crystal  space group  system  experiment  method  remark  result
STi  No. 187  Cu_Ti defect, substituted fraction x = 1/18  -  SG4  -  density of states within about 0.4 eV of the Fermi level 0.450 states/eV per atom
LuScH2O2Se2  Pm  -  -  B3PW91  doubtful: it includes the strain energy of another functional's geometry  energy of mixing from LuHOSe and ScHOSe in the P21/m structure 7.012 meV/atom
Ba3FeO9Sn2  No. 164  Va_Ba^{0} defect (site 1 of 2), 30 atoms/cell  -  r2SCAN  -  mean outward shift of the defect site's first shell of neighbours 0.036 Å; largest shift of a host atom 0.094 Å
B2Ta  No. 164  Ga_Ta defect, substituted fraction x = 1/18  -  r2SCAN  -  substitution energy 4.11 eV
Co5NiRh2  No. 160  (11-20) face, 6.4 Å slab  -  r2SCAN  -  magnetic moment 1.50 μB/atom
Fe3Sn  No. 225  -  Fe3Sn (P63/mmc): ordered moment 2.2 μB (for Fe, saturation magnetisation)  MS-PBEl  -  density of states within about 0.4 eV of the Fermi level 0.890 states/eV per atom; spin polarisation near the Fermi level -51.21 %; largest spin moment on one atom 2.598 μB
AcBiCd2O6  No. 146  Ga_Cd defect (site 2 of 2), substituted fraction x = 1/6  -  HSE06  doubtful: it includes the strain energy of another functional's geometry  substitution energy -1.64 eV
Cu2In2MgS5  No. 8  (010) face, 3.9 Å slab  -  PBEsol  -  electron affinity 4.14 eV
CsCrTe2  R-3m  -  -  r2SCAN  -  hole mass (harmonic mean over directions) 0.426 m_e; largest spin moment on one atom 3.418 μB
orthorhombic CaFeO3  -  (100) face, 5.3 Å slab  -  r2SCAN+SOC  -  theoretical band gap 0.69 eV
BiLaO6PbSn  No. 146  -  -  rMS-RPBEl  doubtful: it includes the strain energy of another functional's geometry  formation energy -1.64 eV/atom
PdAuBi6  R-3  neutral Bi-on-Au antisite, 32-atom cell, from the pure elements  -  PBEsol  doubtful  formation energy 0.75 eV
Sc5In2Al  I4/mmm  (100) surface, 4.5 Å film  -  LDA  -  work function 2.77 eV
Sc2VO5  I-4  Sb substituting for V (4-fold site), 1 in 5  -  TASK  -  net spin moment of the cell 5 μB; largest spin moment on one atom 1.323 μB
Cd3Hg2Te5  No. 44  (100) face, 9.2 Å slab  -  HSE06  -  theoretical smallest direct gap 1.748 eV
β-GaSe  -  Cr_Ga defect, substituted fraction x = 1/16  undoped GaSe (P63/mmc): band gap 1.94 eV (photoconductivity onset)  HSE06+D3(BJ)  doubtful  theoretical widest gap near the Fermi level 0.605 eV; net spin moment of the cell 3 μB; largest spin moment on one atom 3.481 μB
AlF6Ir  No. 148  (10-10) face, 7.1 Å slab  -  HSE06  -  ionization potential 8.20 eV
Ba3Au3Ag2  Cmcm  (010) surface, 11.6 Å film  -  PBEsol  -  work function 2.17 eV
Mo2Ta  No. 164  Re_Mo defect (next to 2 Mo and 6 Ta), substituted fraction x = 1/24  -  HSE06  -  density of states within about 0.4 eV of the Fermi level 0.429 states/eV per atom
IrLaNSi  No. 129  Al_Si defect, substituted fraction x = 1/8  -  PBEsol  -  density of states within about 0.4 eV of the Fermi level 0.351 states/eV per atom
K2MoO3S  P-1  P substituting for S, 1 in 4  -  DD-RSH-CAM  doubtful  theoretical widest gap near the Fermi level 3.217 eV
As4Ga8PSb3  No. 8  Va_As^{0} defect (site 4 of 4), 32-atom cell, chemical potentials of the pure elements  -  PBEsol  -  formation energy 2.69 eV
FeCo5Al4  -  (110) film, about 8 Å thick  -  PBEsol  -  density of states within about 0.2 eV of the Fermi level 0.716 states/eV per atom; spin polarisation near the Fermi level -16.93 %; largest spin moment on one atom 2.831 μB
Hf2N4Zr3  No. 164  (10-11) face, 10.9 Å slab  -  PBEsol  -  surface energy 2.32 J/m2